Calculated properties

crystal	space group	system	functional	remark	result	measured
InAsS₃	Cmc2₁, #36	nitrogen-for-sulfur substitution (N_S), 4a site at x = 0, y = 0.08, z = 0.34, growth conditions giving the lowest defect formation energy	r2SCAN+rVV10 with HSE06 band edges	-	defect formation energy with EF halfway between the VBM and CBM 2.50 eV	-
C₅H₁₀CuO₆	P2₁, #4	(100) facet, top layer H (out of CuH₂), then O (out of CO), H (out of HO), O (out of HO), HO, C (out of CO), O, H, CuH (out of CuH₂) and H, from the bulk band edges	hybrid DFT (HSE06)	-	ionization potential 7.11 eV	-
MgCd₃O₄	Pmmm, #47	indium-for-cadmium substitution (In_Cd), Wyckoff position 2t at (0.5, 0.5, 0.24)	r2SCAN with HSE06 band edges	further charges may be stable; Its formation energy is below zero at every Fermi level, so either the crystal takes up this defect in bulk, or a competing phase that would limit it isn't listed	(0/+) CTL below the CBM 0.00 eV	-
defect chalcopyrite ZnAl₂Se₄	-	aluminum vacancy (V_Al), site 2b, x/a = 0, y/b = 0, z/c = 0.5	r2SCAN with HSE06 band edges	-	number of singly occupied orbitals in the -2 charge state 1; number of singly occupied orbitals in the -3 charge state 0.00	-
Ca₂SeS	R3̄m, #166	(101̄7) facet, top layer half a plane of S, then Ca	DFT (r2SCAN)	-	average surface stress (fxx + fyy)/2 (positive in tension) 0.2 N/m	-
Ba₂NH	R3̄m, #166	barium vacancy (V_Ba), at the allowed chemical potentials that minimize its formation energy	r2SCAN with HSE06 band edges	-	defect formation energy with EF halfway between the VBM and CBM 1.06 eV	-
chalcopyrite CdSnAs₂	-	dilute-limit Cu incorporation	r2SCAN+rVV10	it replaces Cd	dissolution energy at saturation 0.48 eV; volume change -19.0 Å³ per solute atom	-
La₅Sn₂O₁₂	C2/m, #12	(001) facet, top layer half a plane of La, then 2 O and La	DFT (r2SCAN)	-	average surface stress (fxx + fyy)/2 (positive in tension) 0.8 N/m	-
RhSbP	P21/c	N on P's site, in the growth that favours it most	r2SCAN with HSE06 band edges	-	defect formation energy with EF halfway between the VBM and CBM 3.24 eV	-
TaNb₄C₄	I4/m, #87	(110) facet, top layer NbC, then C	DFT (r2SCAN)	-	vacuum work function 3.46 eV	-
ZnSe	-	Al migration by the vacancy mechanism, zinc-blende, on Zn's site, paired with a vacancy of Zn, charge -1	RPA+ on HSE06's orbitals	this method missed its lab check	migration energy barrier for 3D percolation 1.53 eV	-
β-Ga₂O₃	C2/m, #12	complex of a chlorine-for-oxygen substitution and a nitrogen-for-oxygen substitution (Cl_O–N_O)	hybrid DFT (HSE06)	-	pairing energy (Cl_O⁺ + N_O⁺ -> (Cl_O-N_O)²⁺, energy released on pairing) -0.26 eV; pairing energy (Cl_O⁺ + N_O⁰ -> (Cl_O-N_O)⁺, energy released on pairing) 0.05 eV; pairing energy (Cl_O⁺ + N_O⁻ -> (Cl_O-N_O)⁰, energy released on pairing) 0.68 eV	-
Sr2Au3InGe4	P-4m2	(001) surface, ending in half a plane of AuIn over Ge	DFT (r2SCAN)	-	outward displacement of the outermost Au atoms relative to the slab centre -0.76 Å; outward displacement of the outermost In atoms relative to the slab centre -0.46 Å	-
BeGeAs2	I-42d	interstitial Ge, in the growth that favours it most	r2SCAN with HSE06 band edges	-	defect formation energy with EF halfway between the VBM and CBM 4.29 eV	-
cubic diamond (C)	-	complex of a substitutional phosphorus dopant and a substitutional tin dopant (P_C–Sn_C)	hybrid DFT (HSE06)	P_C–Sn_C(-1) may not be converged	pairing energy (Fermi energy at the conduction band edge, energy released on pairing) -0.88 eV	-
LiBeP	P4/nmm, #129	sulfur-for-phosphorus substitution (S_P), at the allowed chemical potentials that minimize its formation energy	r2SCAN with HSE06 band edges	-	defect formation energy at the valence band maximum (q = +1) 0.04 eV; defect formation energy at the valence band maximum (q = 0) 1.79 eV; defect formation energy at the valence band maximum (q = -1) 4.23 eV	-
MgO	Fm3̄m, #225	complex of an aluminum-for-magnesium substitution and a titanium-for-magnesium substitution (Al_Mg–Ti_Mg)	hybrid DFT (HSE06)	-	pairing energy (Al_Mg⁺ + Ti_Mg²⁺ -> (Al_Mg-Ti_Mg)³⁺, energy released on pairing) -0.82 eV; pairing energy (Al_Mg⁺ + Ti_Mg⁺ -> (Al_Mg-Ti_Mg)²⁺, energy released on pairing) -0.39 eV; pairing energy (Al_Mg⁺ + Ti_Mg⁰ -> (Al_Mg-Ti_Mg)⁺, energy released on pairing) 0.01 eV; pairing energy (Al_Mg⁺ + Ti_Mg⁰ + e⁻ -> (Al_Mg-Ti_Mg)⁰, energy released on pairing) 0.15 eV	-
VAl1.5Pt1.5	I4/mmm	random alloy	DFT (r2SCAN)	-	heat of formation -0.61 eV/atom	-
Fe₂As	P4/nmm, #129	-	DFT (r2SCAN)	-	cell volume per atom 14.0 A^3/atom	volume = 13.10 Å³/atom (diffraction)
Ba₂SrTeO₆	R3̄, #148	(011̄2) facet, top layer O, then 2 Ba, from the bulk band edges	DFT (r2SCAN)	-	ionization potential 4.48 eV	-
Ca4YS5	I4/mmm	(001) surface, ending in CaS over CaS and YS	DFT (r2SCAN)	-	surface energy per unit area 0.51 J/m²	-
La₂AuP₂O	C2/m, #12	(203̄) facet, top layer P, then O	DFT (r2SCAN)	-	average surface stress (fxx + fyy)/2 (positive in tension) 0.9 N/m	-
YNiAl3	Pnma	-	DFT (r2SCAN)	-	heat of formation -0.63 eV/atom	formation enthalpy = -299 kJ/mol (high-temperature direct synthesis calorimetry)
Cu2Al2SeS3	C2	Nd on Cu's site	r2SCAN with HSE06 band edges	-	ZPL energy for hole capture by the +1 charge state 1.57 eV; relaxation energy for hole capture in charge state +1 0.57 eV; average phonon energy ⟨ħω⟩ for hole trapping at a defect of charge +1 32 meV; HR factor S, lower limit (h⁺ capture, charge state +1) 17.7; classical hole capture barrier from the configuration coordinate diagram (initial charge +1) 0.45 eV; PL peak position for radiative hole capture by the +1 charge state 1.01 eV	-